formula; symmetry; system; theory; remark; result; experimental value
1T-VS2; P-3m1; at 4.5 GPa; PBEsol+DMFT; -; "long-time d-shell moment in the paramagnet (maximum over sites) 0.334 Bohr magnetons; largest instantaneous d-electron local moment 1.813 Bohr magnetons; quasiparticle mass enhancement 1/Z 1.323"; -
Al3O2Y6; I4/mmm, no. 139; on the lattice of Y6In3O2; r2SCAN; -; calculated bandgap 0.00 eV; -
CSe2; P4_2/mnm, no. 136; at 1 GPa; r²SCAN+D4; -; volume 27.3 Å^3/atom; -
AgAl4CuNiPt; Pmmm, no. 47; -; PBEsol; -; "theoretical density 8.142 g/cm3; mean distance to the closest neighbouring atom 2.568 Å; a 2.994 Å; unit-cell edge length b 5.982 Å; c-axis lattice parameter 6.071 Å; mean bond length between the Cu site and its 8 nearest neighbours 2.529 Å"; -
BaBr2HgO2Pb; Cm, no. 8; -; PBEsol; -; ΔHf -1.53 eV atom⁻¹; -
Hg4MgSe6Zn; Cm, no. 8; -; r2SCAN; -; calculated minimum vertical band gap 0.222 eV; -
Hf4In3W; P4/mmm, no. 123; -; MACE-MPA-0 (machine-learned potential); -; "elastic stiffness constant C44 72.81 GPa; ν_VRH 0.327; polycrystalline longitudinal sound velocity 3.696 km/s; polycrystalline transverse sound velocity 1.874 km/s; Debye temperature derived from elastic moduli 226.3 K"; -
Pt2Si3; P-4c2, no. 116; -; r2SCAN; -; ΔHf -0.16 eV atom⁻¹; -
Cl7SrTa; P2_1/m, no. 11; -; LDA; -; hole effective mass (harmonic mean over directions) 1.823 mₑ; -
Co3Fe7Ni3Pd; P4mm, no. 99; -; PBEsol; -; net spin moment 1.82 μB/atom; -
AgBiCu; I4/mmm, no. 139; -; SCAN; doubtful: it includes the strain energy of another functional's geometry; ΔHf 0.14 eV atom⁻¹; -
AuAg2Sn4; C2/m; -3% biaxial strain in the (001) plane; HSE12s; -; average DOS within approximately ±0.2 eV of the Fermi level 0.328 states/eV per atom; -
BaNbO3; P63/mmc; -; HSE06; -; calculated bandgap 0.00 eV; -
AsP2SbY4; Cmmm, no. 65; -; r2SCAN; -; average DOS within approximately ±0.4 eV of the Fermi level 0.093 states/eV per atom; -
TaRh2Co; Ama2; -; HSE12; -; average DOS within approximately ±0.2 eV of the Fermi level 0.421 states/eV per atom; -
BaO3Zr; R-3, no. 148; on the lattice of SrZrO3; HSE06; -; "calculated minimum vertical band gap 6.098 eV; arithmetic mean of the Voigt and Reuss shear moduli 48.13 GPa; E_VRH 129.0 GPa; elastic stiffness constant C11 251.7 GPa; elastic stiffness constant C12 142.0 GPa; elastic stiffness constant C13 87.52 GPa"; "unstrained BaO3Zr (Pm-3m): shear modulus = 97.2 GPa (polycrystal, 96% dense, 298 K), Young's modulus = 243 GPa; unstrained BaO3Zr (cubic perovskite, Pm-3m): smallest direct gap = 4.89 eV (UV-visible transmittance)"
CdPtSi; Pnma; -; PBEsol; -; ΔHf -0.42 eV atom⁻¹; -
Cu4PtRh3; P2/m, no. 10; -; PBEsol; -; calculated bandgap 0.00 eV; -
F7GaRbSc; Amm2, no. 38; +2.4% uniaxial strain along [001], other dimensions held; MACE-MPA-0 (machine-learned potential); -; "ΔE vs. the undeformed cell 2.283 meV per atom; tension-positive uniaxial stress 2.044 GPa"; -
Mg3BeN2O; P4/mmm; -; HISS; -; lowest zone-center optical phonon frequency (negative if imaginary) 187.7 cm^-1; -
C4H4AlI3N2; P-1; -; rVV10; without LO-TO splitting; highest phonon wavenumber at q = 0 (without LO–TO splitting) 3115 cm^-1; -
cubic CsPbCl3; Pm-3m; -; AM05; -; volume 36.4 Å^3/atom; volume = 35.22 Å³/atom (diffraction)
Ni3Ti; Fm-3m, no. 225; -; MACE-MPA-0 (machine-learned potential); -; ΔHf -0.31 eV atom⁻¹; Ni3Ti (P63/mmc): formation enthalpy = -140.16 kJ/mol (298 K)
AlSe2; P-3m1, no. 164; -; PBEsol+D3(BJ); doubtful: it includes the strain energy of another functional's geometry; structural energy difference relative to the P1 form -11.95 meV per atom; -
thortveitite-type O7Sc2Si2; -; at 5 GPa; HLE17; -; hole effective mass (harmonic mean over directions) 3.644 mₑ; -
CI2La2; P-3m1, no. 164; -; SevenNet-l3i5+D3(BJ) (machine-learned potential); without LO-TO splitting; highest phonon wavenumber at q = 0 (without LO–TO splitting) 343 cm^-1; -
B8CrW; Pmn2_1, no. 31; -; r²SCAN-L; -; average DOS within approximately ±0.4 eV of the Fermi level 0.129 states/eV per atom; -
Pd2TiZr; P4/mmm, no. 123; -1% biaxial strain in the (001) plane; PBEsol; -; calculated bandgap 0.00 eV; -
Nb2TiMo; P4/mmm; on the lattice of Nb2WMo; TASK; -; "average DOS within approximately ±0.2 eV of the Fermi level 1.179 states/eV per atom; average band velocity magnitude at EF 4.326 10⁵ m/s"; -
CdPb4S3Se2; I4/mmm; -; LDA; -; calculated minimum vertical band gap 0.682 eV; -
Au2HgSSe3Sn; Cm, no. 8; -; PBEsol; -; "theoretical density 7.859 g/cm3; a 8.458 Å; unit-cell edge length b 8.433 Å; c-axis lattice parameter 7.171 Å; lattice parameter β (conventional cell) 125.8 degrees; mean bond length between the Au site and its 4 nearest neighbours 2.584 Å"; -
GeTa7; I4/mmm, no. 139; -; PET-OMat-S (machine-learned potential); -; "arithmetic mean of the Voigt and Reuss shear moduli 47.51 GPa; E_VRH 130.8 GPa; elastic stiffness constant C11 258.0 GPa; elastic stiffness constant C12 122.6 GPa; elastic stiffness constant C13 152.9 GPa; elastic stiffness constant C33 212.8 GPa"; -